Simulation summary

V2Ru [Cmcm], (010) surface, 12.6 Å film | DFT (PBEsol) | density of states within about 0.2 eV of the Fermi energy 0.893 states/eV per atom
elpasolite-type K2LiFeF6 [Fm-3m], neutral Fe vacancy, 40-atom cell, from the pure elements | DFT (PBEsol) | energy of formation 7.69 eV
triclinic Hg5Zn2Se7 [#1], substitutional antimony impurity at the selenium site (Sb_Se) (site 2 of 4), 1 in 14 | SevenNet-0 (machine-learned potential) | substitution energy E_sub 0.69 eV
Y2CuAl3 [P3m1], Ag substituting for Cu, 1 in 4 | r2SCAN+rVV10 | density of states within about 0.4 eV of the Fermi energy 0.448 states/eV per atom
rhombohedral TiCrC [#160] | WC | density of states within about 0.2 eV of the Fermi energy 0.870 states/eV per atom | ⟨v_F⟩ 2.285 10⁵ m/s
rhombohedral MgCu2Se2 [#166], (11-20) facet, 11.7 Å film | DFT (r2SCAN) | surface energy per unit area 0.50 J/m2
LaIr2GeP [P4/nmm], (100) surface, 4.1 Å film | DFT (r2SCAN) | surface energy per unit area 1.21 J/m2
orthorhombic MgCd2Zn3Te6 [#25], neutral vacancy on the tellurium sublattice (V_Te) (site 6 of 6), 24-atom cell | hybrid DFT (HSE06) | calculated largest eigenvalue gap in the neighborhood of the Fermi level 1.676 eV | calculated gap between the highest occupied and lowest unoccupied levels 1.676 eV
rhombohedral rubidium hexafluorobismuthate [#148], (11-20) facet, 15.7 Å film | HISS | calculated E_gap 6.25 eV
orthorhombic RbAu2PSe4 [#23], (010) facet, 12.0 Å film | hybrid DFT (HSE06) | E_vac − E_VBM 5.86 eV
monoclinic Y2Fe2Ga [#10] | DFT (PBEsol) | B_0 91 GPa
Zr2CS MAX phase [P63/mmc] | DFT (PBEsol) | cell volume per atom 15.0 A^3/atom; vs measured: volume = 15.12 Å³/atom (diffraction)
tetragonal Ni5ZnP [#123], substitutional tellurium impurity at the phosphorus site (Te_P), 1 in 4 | SevenNet-l3i5 (machine-learned potential) | substitution energy E_sub 2.37 eV
triclinic Ag4Hg3Sn2Se9 [#1], substitutional copper impurity at the mercury site (Cu_Hg) (site 1 of 3), 1 in 6 | vdW-DF-C09 (remark: doubtful: it includes the strain energy of another functional's geometry) | substitution energy E_sub 0.58 eV
L12 TiIr3 [#221], substitutional rhodium impurity at the titanium site (Rh_Ti), 1 in 8 | DFT (r2SCAN) | density of states within about 0.4 eV of the Fermi energy 0.702 states/eV per atom
trigonal CdGeTeO6 [#149], substitutional fluorine impurity at the oxygen site (F_O), 1 in 18 | hybrid DFT (HSE06) (remark: doubtful: it includes the strain energy of another functional's geometry) | substitution energy E_sub 0.51 eV
trigonal RhPCl2 [#156] | r2SCAN+D3(BJ) | E_f -0.97 eV/atom
tetragonal Ag2TeI4 [#87], (100) facet, 16.0 Å film | DFT (r2SCAN) | calculated minimum direct band gap 1.321 eV
ScZrIrAg [F-43m], (110) surface, 7.0 Å film | optB88-vdW (remark: doubtful: it includes the strain energy of another functional's geometry) | surface energy per unit area 1.43 J/m2
Ta8NiB6 [C2/m], far pair | r2SCAN+SOC | density of states within about 0.4 eV of the Fermi energy 0.399 states/eV per atom
NiTi2O5 [Cmcm], N substituting for O (next to 1 Ni and 3 Ti), 1 in 30 | hybrid DFT (HSE06) | calculated gap between the highest occupied and lowest unoccupied levels 1.851 eV | M_tot per cell 11 μ_B | maximum spin magnetic moment on a single atom 1.725 μ_B
hexagonal YbPdPb [#189], substitutional gold impurity at the palladium site (Au_Pd) (next to 3 Pb and 6 Yb), 16.7% Au | DFT (r2SCAN) | average distance from the dopant site to its 9 nearest neighbors 3.062 Å
orthorhombic CoNi3 [#44] | DFT (r2SCAN) | density of states within about 0.2 eV of the Fermi energy 1.160 states/eV per atom | ⟨v_F⟩ 2.593 10⁵ m/s | spin polarization near E_F -75.75 % | Voigt–Reuss–Hill shear modulus 88.92 GPa | Young's modulus E in the Hill approximation 235.5 GPa | maximum spin magnetic moment on a single atom 2.004 μ_B; vs measured: CoNi3 (Fm-3m): ordered moment = 1.9 μB (for Co, neutron diffraction)
MoMn2B4 [Immm] | DFT (r2SCAN) | net magnetic moment μ 0.57 Bohr magnetons per atom